Calculated properties

2H-WSe2 [P6_3/mmc], cell and ions relaxed in r2SCAN+rVV10 | G0W0 from PBE | calculated minimum direct band gap: 1.87 eV; vs expt.: smallest direct gap 1.71 eV (2H, 77 K, A exciton transition energy, exciton binding not added)
Ba2V4Te3O18 [C2/c] | r²SCAN+rVV10 | V/N: 14.8 A^3/atom; vs expt.: volume 15.09 Å³/atom (293 K, diffraction)